Volume, by material and method

La7Ni16 (I-42m): calculated: DFT-r2SCAN 16.51 Å³/atom; DFT-PBEsol 16.04 Å³/atom | measured: 17.06 Å³/atom (diffraction)
KH2C10O8S4 (P-1): calculated: DFT-r2SCAN 13.8 Å³/atom | measured: 13.72 Å³/atom (293 K, diffraction)
Ba5Re3O15Br (P63cm): calculated: DFT-r2SCAN 17.13 Å³/atom; r2SCAN+rVV10 16.77 Å³/atom | measured: 16.90 Å³/atom (diffraction)
CdC12N2H10Br2 (P-1): calculated: r2SCAN+rVV10 11.31 Å³/atom | measured: 11.89 Å³/atom (295 K, diffraction)